## Ba3Al2Si2, (010)-oriented slab, around 10 Å in thickness
optB86b-vdW results
calculated E_gap: 0.0 eV

## trigonal In5GaP6 in P3m1, trigonal, neutral gallium on the indium site (site 3 of 5), 36 atoms per supercell, pure elements as reference
revPBE results
remark: doubtful: it includes the strain energy of another functional's geometry
defect formation energy: -0.4 eV

## hexagonal MnBi in P6_3/mmc, hexagonal, (11-20)-oriented surface, 6.5 Å slab
PBE results
surface energy σ: 0.8 J/m²

## MgI2, neutral magnesium vacancy in a sheet, calculated in a cell of 36 atoms
HSE06 results
conduction band minimum below the vacuum level: 6.7 eV

## monoclinic Nb2Mo3 in C2/m, monoclinic, (010)-oriented surface, 13.5 Å slab
PBEsol results
WF: 4.5 eV

## TiGeSb, (100)-oriented slab, ca. 7 Å thick, outermost antimony exchanged for lutetium
PBE results
magnetization M: 0.1 μB per atom

## rock-salt TiN in Fm-3m, cubic, carbon on the nitrogen site, 1 of 16 replaced
r2SCAN results
DOS within ~0.4 eV of EF: 0.402 states/eV per atom

## Zn3CdS3Se in Amm2
Stillinger-Weber (force field) results
isotropic shear modulus μ (Hill approximation): 36.43 GPa
Young's modulus E in the Hill approximation: 94.96 GPa
maximum zone-centre phonon frequency ω_max of the modelled cell: 449.1 cm⁻¹
Zn4S3Se–Cd4S3Se mixing energy (Amm2 endmembers as reference): 20.29 meV atom⁻¹
Voigt-Reuss-Hill Poisson ratio ν_VRH: 0.303
longitudinal wave velocity of the polycrystalline aggregate: 5.294 km s⁻¹

## tetragonal ordered Sc0.5Al0.5N in P4/mmm, tetragonal
HSE06 results
calculated Eg^dir: 1.864 eV

## Li5SbO5 in C2/m, neutral Li vacancy (site 1 of 3), 44-atom cell, from the pure elements
r2SCAN results
remark: doubtful: it includes the strain energy of another functional's geometry
defect formation energy: 5.0 eV

## monoclinic Al3As2PO12 in C2, monoclinic
PBE results
CBM effective mass: 0.65 m0

## tetragonal Ca3BN3 in P4/mmm, tetragonal, (110)-oriented surface, 12.6 Å slab
PBE results
mean NN distance: 1.898 Å
slab thickness d between the centres of the outermost atoms: 10.13 Å
minimum nearest-neighbour distance: 1.354 Å

## hexagonal ordered NiAs0.5Sb0.5 in P-6m2, hexagonal
r2SCAN results
volume per atom: 16 Å³/atom

## ordered SnSe0.5S1.5, neutral selenium vacancy in a sheet, calculated in a cell of 36 atoms
HSE06 results
remark: doubtful: the cell's symmetry or starting geometry may have kept it from a lower structure
calculated largest gap near EF: 1.642 eV
calculated HOMO-LUMO gap: 0.000 eV
M_tot per cell: 2 μ_B
maximum atom-resolved spin moment: 0.073 μ_B

## BiSbSe2Te, neutral selenium vacancy (next to 1 Bi and 2 Sb) in a sheet, calculated in a cell of 20 atoms
PBEsol results
thickness between the outermost atoms: 7.149 Å
average outward movement of the atoms coordinating the defect site: -0.036 Å
largest atomic shift in the host crystal: 0.136 Å

## monoclinic Co2Cu in P2/m, monoclinic, (001)-oriented surface, 18.2 Å slab
rev-vdW-DF2 results
WF: 5.2 eV

## ordered Sc2Se0.5Te2S0.5, isolated sheet
MACE-MPA-0 (machine-learned potential) results
formation energy from the elements: -1.2 eV per atom

## orthorhombic HfTa3O8 in Pmmm, orthorhombic
LDA results
DOS within ~0.4 eV of EF: 0.392 states/eV per atom

## tetragonal ordered Sn0.5Si0.5O2 in I4_1/amd, tetragonal, tantalum on the tin site, x_Ta = 25%
PBE results
cell length a: 6.624 Å
c-axis lattice parameter: 6.113 Å
average distance from the dopant site to its 8 nearest neighbors: 2.142 Å
per-atom volume change ΔV/V0: 1.618 %

## delafossite AgInO2
r²SCAN+rVV10 results
volume per atom: 15 Å³/atom
experimental value: volume = 14.63 Å³/atom (diffraction)

## trigonal AlGa5As6 in P31m, trigonal
GFN1-xTB (tight binding) results
isotropic shear modulus μ (Hill approximation): 28.50 GPa
Young's modulus E in the Hill approximation: 72.10 GPa
GaAs–AlAs mixing energy (P63mc endmembers as reference): -16.12 meV atom⁻¹

## ilmenite-type LiTaO3
PBEsol results
volume per atom: 11 Å³/atom
experimental value: LiTaO3 (R3c): volume = 10.56 Å³/atom (diffraction)

## ThPt2 in Fd-3m, neutral Th vacancy, 24-atom cell
LDA results
DOS within ~0.4 eV of EF: 0.585 states/eV per atom

## hexagonal SiO2 in P6_322, hexagonal, neutral oxygen interstitial, calculated in a cell of 36 atoms
PBEsol results
M_tot per cell: 2 μ_B

## hcp Rh in P6_3/mmc, hexagonal, (11-20)-oriented surface, 5.5 Å slab
rev-vdW-DF2 results
remark: doubtful: it includes the strain energy of another functional's geometry
surface energy σ: 2.9 J/m²

## trigonal ordered In0.5Ga0.5N in P3m1, trigonal, neutral gallium vacancy (site 1 of 3), calculated in a cell of 36 atoms
PBE results
remark: doubtful: the moment doesn't fit the electron count, so bands are partly filled on this k-mesh
M_tot per cell: 2.75 μ_B
maximum atom-resolved spin moment: 0.681 μ_B

## hcp Cd, (10-10)-oriented surface, 12.7 Å slab
CHGNet 0.3.0 (machine-learned potential) results
surface energy σ: 0.2 J/m²
experimental value: Cd (phase not stated): mean surface energy = 0.675 J/m² (563 to 573 K)

## tetragonal V5S4 in I4/m, tetragonal, (110)-oriented surface, 18.8 Å slab
AM05 results
DOS within ~0.2 eV of EF: 0.777 states/eV per atom

## HfTiGe2 in Amm2, (010) surface, 7.6 Å film
PBEsol results
WF: 3.9 eV

## trigonal GeSSe in P3m1, trigonal, isolated sheet, 2L
r2SCAN results
remark: doubtful
valence band maximum below the vacuum level: 5.7 eV

## rutile SnO2 in P4_2/mnm, tetragonal, (100)-oriented surface, 7.2 Å slab
r2SCAN results
calculated E_gap: 2.2 eV
experimental value: SnO2 (P42/mnm): band gap = 3.5 eV (n-type electrode)

## hexagonal Ga3PAs2 in P6_3mc, hexagonal, (10-10)-oriented surface, 10.2 Å slab
PBE+D3 results
valence band maximum below the vacuum level: 4.9 eV